Task: estimate the RS-DDH result for B3 Ca4 La1 O10 (Cm, monoclinic).
Answer: calculated direct band gap 7.491 eV

Q: What does r2SCAN meta-GGA give for hafnon (hafnium(IV) silicate) (+1.5% shear strain between [110] and [001])?
A: The calculated direct band gap is 6.393 eV.

Task: estimate the SCAN result for BaPbSe2 (P63/mmc).
Answer: calculated direct band gap 1.647 eV

Q: What does HSEsol+SOC give for As1 Au1 K1 Na1 (Ama2, orthorhombic)?
A: The calculated direct band gap is 1.277 eV, the directional harmonic mean hole mass ⟨1/m<sub>h</sub>*⟩⁻¹ is 0.634 m0, the G<sub>H</sub> is 7.31 GPa, the VRH Young's modulus is 20.14 GPa, the Poisson's ratio (Hill) is 0.378 and the polycrystalline longitudinal sound velocity is 2.627 km/s.

Q: What does WC give for chalcopyrite CuBSe<sub>2</sub> (I-42d, tetragonal) (-4.5% uniaxial strain along [001], other dimensions held)?
A: The calculated direct band gap is 1.067 eV.

Q: What does GW (G₀W₀@r2SCAN) give for RbScO2 (P63/mmc)?
A: The calculated direct band gap is 6.070 eV.

Task: estimate the HSEsol result for As2 Ba1 Cd1 Sr1 (Cmc2<sub>1</sub>, orthorhombic).
Answer: calculated direct band gap 1.212 eV

Q: What does HISS give for SiO2 (C2)?
A: The calculated direct band gap is 8.427 eV.
In experiments on SiO2 (P42/mnm), the optical gap is 8.75 eV (single crystal, 290 K, optical absorption threshold).

Q: What does DD-RSH-CAM give for gallium orthoniobate (I-4, tetragonal) (+1% uniaxial strain along [110])?
A: The calculated direct band gap is 9.428 eV.

Q: What does M05-2X give for Be5 Cd1 Te6 (P31m, trigonal)?
A: The calculated direct band gap is 5.242 eV.

Q: What does r2SCAN meta-GGA give for Ag1 As2 Ga3 Te2 (P-4m2, tetragonal) (on the lattice of AgAl3As2Te2)?
A: The calculated direct band gap is 0.235 eV.

Task: estimate the HSE06+D3(BJ) result for S5 Se1 Sn2 Zr1 (P3m1, trigonal) (-1.6% biaxial strain in the (0001) plane).
Answer: calculated direct band gap 1.670 eV, energy relative to the unstrained structure 6.223 meV per atom and mean in-plane normal stress in the tension-positive convention -2.913 GPa